First-principles data

Q: What does r2SCAN+U give for CuFNbO₃ (P1̄)?
A: The volume is 12.5 Å^3/atom.
In the lab, it shows a volume of 12.44 Å³/atom (diffraction).

Q: What does r2SCAN+rVV10 give for Na3SnBi2 (Pmma)?
A: The rigidity modulus is 17 GPa and the modulus of elasticity is 44 GPa.

Q: What does r2SCAN give for Sr2Nd4Y2Bi4O6Te (I4/mmm)?
A: The volume is 24.3 Å^3/atom.

Q: What does r2SCAN+rVV10 give for AuRb (F4̄3m)?
A: The density is 4.14 g cm⁻³, the formation energy ΔEcp relative to the most competing phases is 313 meV/atom and the atomisation energy per atom is 2.27 eV atom⁻¹.
Measurements on AuRb (CsCl type, Pm-3m) find a density of 6.78 g/cm³.